Ga6As5Sb (space group #115), keeping the Al6As5Sb lattice / GW (G0W0 from HSE06) / calculated minimum direct band gap: 1.304 eV
InAgAuY (space group #216) / r2SCAN / a: 6.943 Å / volumetric mass density: 10.09 g/cc / ⟨d_NN⟩: 3.006 Å
Pt3Co (space group #139) / r2SCAN / lowest optical-branch frequency at the BZ center (negative for an imaginary mode): 100.2 cm-1
ordered RhAsSe0.5S0.5 (space group #6) / r2SCAN / atomic volume: 18 A^3/atom
Ge2S3Se (space group Pm) / r²SCAN+rVV10 / lowest optical-branch frequency at the BZ center (negative for an imaginary mode): 101.6 cm-1
RhLaCa2Sr (space group #123), keeping the SrCa2LaNi lattice / HSE06 / electronic density of states near the Fermi level (within about 0.2 eV): 0.752 states/eV per atom
GaAlB2As4 (space group Amm2) / PBEsol / atomic volume: 18 A^3/atom
Ru2VTa (space group #123) / LDA (remark: without LO-TO splitting) / ω_max(Γ): 257 cm-1
Mn2Ru4Al3In3 (space group I4/mmm), on the lattice of Mn2Fe4Al3In3 / MACE-MPA-0 (machine-learned potential) (remark: doubtful: it relaxed to a cell whose proportions differ from the given one's by over 8%) / lowest optical-branch frequency at the BZ center (negative for an imaginary mode): 78.57 cm-1
ordered Sr2In0.5Ga2.5Si (space group #44) / GAM / atomic volume: 27 A^3/atom
ScPbO2F (space group #11) / PBEsol / ε(0): 18
MgLa2GeO6 (space group C2/m) / rVV10 (remark: doubtful) / directional harmonic mean hole mass ⟨1/m_h*⟩⁻¹: 1.553 m_0
Ga4In2TeS3Se2 (space group #8) / rVV10 / electron band mass: 0.20 m_0
Cu2GeSSe2 (space group #36), under biaxial strain of -1.2% in the (010) plane / r2SCAN / lowest optical-branch frequency at the BZ center (negative for an imaginary mode): 51.73 cm-1
Nb4N5 (space group #87), under biaxial strain of -0.8% in the (001) plane / r2SCAN / out-of-plane strain ε_⊥ for the (001) orientation: 0.355 %
half-Heusler NiLuSb / PBEsol / atomic volume: 20 A^3/atom [measured: volume = 20.04 Å³/atom (diffraction)]